Q: What does PBEsol give for InAlPAs [Pmm2, No. 25] (constrained to the InGaPAs lattice)?
A: The avg. NN distance r_NN is 2.448 angstrom and the average of the 4 shortest interatomic distances from the Al site is 2.427 angstrom.

Task: estimate the PBE+D3(BJ) result for ZnSnS₃ [P3m1, No. 156] (input geometry with Cm symmetry).
Answer: ΔE_f -0.54 eV/atom

Task: estimate the CHGNet 0.3.0 (machine-learned potential) result for Ru₁₁Mo [Pmm2, No. 25] (uniaxially strained by +3% along [100]).
Answer: energy relative to the unstrained structure 5.610 meV atom⁻¹ and uniaxial stress σ (positive in tension) 3.791 GPa

Experiment gives unstrained NbAs (I41md) a band gap of 0 eV (a metal, no gap).
Task: estimate the PBE result for NbAs [I4₁md, No. 109] (+3% isotropic strain within the (100) plane).
Answer: theoretical band gap 0.00 eV

Task: estimate the PBEsol result for stannite CuZn₂GaS₄.
Answer: hole effective mass (harmonic mean over directions) 0.403 mₑ

In experiments on ZnS (P63mc), the volume is 19.76 Å³/atom (10-layer polytype, diffraction).
Task: estimate the PBE result for 10H-ZnS [P63mc].
Answer: cell volume per atom 20.2 Å^3/atom

Q: What does vdW-DF-C09 give for Cd4ZnTe5 [Imm2] (-2% biaxial strain in the (001) plane)?
A: The cell volume per atom is 32.9 Å^3/atom.

Task: estimate the PET-MAD-S 1.6 (machine-learned potential) result for NbWC₂ [Pmm2, No. 25].
Answer: ΔE_f -0.32 eV/atom

Q: What does SevenNet-l3i5 (machine-learned potential) give for W₂Re [Fmmm, No. 69] (+2% isotropic strain within the (001) plane)?
A: The cell volume per atom is 16.2 Å^3/atom.

Q: What does LDA give for CoNiSi₄ [R3̄m, No. 166]?
A: The lattice parameter a is 3.750 angstrom, the cell length c is 18.41 angstrom, the ρ_calc is 5.110 g/cm3 and the avg. NN distance r_NN is 2.279 angstrom.

Task: estimate the PBEsol result for In₂MgPb [P6₃/mmc, No. 194].
Answer: ρ_calc 6.896 g/cm3, avg. NN distance r_NN 3.078 angstrom, lattice parameter a 5.119 angstrom, cell length c 9.787 angstrom and average of the 11 shortest interatomic distances from the In site 3.361 angstrom

Q: What does SCAN give for WMoCrN₃ [R32, No. 155]?
A: The net magnetization is 0.43 μB per atom.

Task: estimate the SevenNet-0 (machine-learned potential) result for Pt₂Cu₃ [P3̄m1, No. 164].
Answer: ΔE_f 0.09 eV/atom

Q: What does WC give for PdSe [Fm3̄m, No. 225]?
A: The C44 is 7.36 GPa and the ν (Hill average) is 0.404.

Task: estimate the r2SCAN result for Sn5Te4 [I4/mmm].
Answer: electronic DOS in a window of about ±0.2 eV centered on the Fermi energy 0.377 states/eV per atom

Task: estimate the GW (G0W0@PBE) result for InScO3 [P63/mmc].
Answer: theoretical band gap 3.63 eV